Within PBE, ordered Mg0.5Zn0.5Se (P3m1) (biaxially strained by +2.4% in the (0001) plane) is found to have a frequency of the lowest Γ-point optical mode (negative values denote imaginary frequencies) of 57.23 cm-1 and an average high-frequency dielectric constant of 5.949.
Within HSE06@PBE, MgZn5O6 (Cm) (-1.6% biaxial strain in the (001) plane) is found to have a calculated band gap of 2.82 eV.
LaNbO4 (lanthanum niobate) (P-4m2) was studied in AM05, where its heat of formation equals -2.78 eV/atom.
fcc copper was studied in CHGNet 0.3.0 (machine-learned potential), where its longitudinal sound velocity v_l (polycrystalline) equals 4.878 km s⁻¹, its aggregate shear-wave velocity V_S equals 1.867 km s⁻¹ and its Debye temperature Θ_D from the average sound velocity equals 276.7 K. When it is measured, the longitudinal speed of sound is 4700 m/s (mean value), the transverse speed of sound is 2.326 km/s (fcc, resonant ultrasound spectroscopy) and the Debye temperature is 343 K (low-temperature value).
Within PBEsol, Al2NP (R3m) is found to have a unit-cell edge length a of 3.447 angstrom, a c-axis lattice parameter of 17.44 angstrom, a volumetric mass density of 2.747 g/cm3 and a mean nearest-neighbor separation of 2.027 angstrom.
Within LDA, MnVO4 (manganese vanadium oxide) (Cmcm) (+3% strain along [100], no Poisson relaxation) is found to have a mean nearest-neighbor separation of 1.748 angstrom, a minimum first-shell coordination distance d_min of Mn of 1.860 angstrom and a distance from manganese to the furthest atom in its first coordination sphere of 1.924 angstrom.
SnHfO4 (tin hafnium oxide) (P-421m) was studied in SevenNet-l3i5 (machine-learned potential), where its shear modulus (VRH average) equals 87.10 GPa, its polycrystalline Young's modulus (Hill) equals 227.1 GPa, its C11 equals 238.5 GPa, its C12 equals 166.2 GPa, its C13 equals 143.3 GPa and its C33 equals 377.4 GPa.
cubic dititanium carbide was studied in PBE, where its unit-cell edge length a equals 8.636 angstrom, its volumetric mass density equals 4.444 g/cm3, its mean nearest-neighbor separation equals 2.107 angstrom, its minimum first-shell coordination distance d_min of Ti equals 2.107 angstrom and its distance from titanium to the furthest atom in its first coordination sphere equals 2.107 angstrom. As measured, Ti2C (Fd-3m) has a = 8.6 Å (ordered carbon vacancies, 33 at.% C).
Fe2CoNi2 (R-3m) was studied in EAM (force field), where its atomic volume equals 11.2 Å^3/atom.
ordered Hf0.75Ti0.25O2 (I-42m) was studied in PBE, where its calculated smallest direct gap equals 3.482 eV.
As5P3O12 (P1) was studied in LDA, where its heat of formation equals -1.44 eV/atom.
Within HSE06@PBE, SrCaHf2O6 (strontium calcium hafnium oxide) (I-42m) is found to have a calculated band gap of 6.05 eV.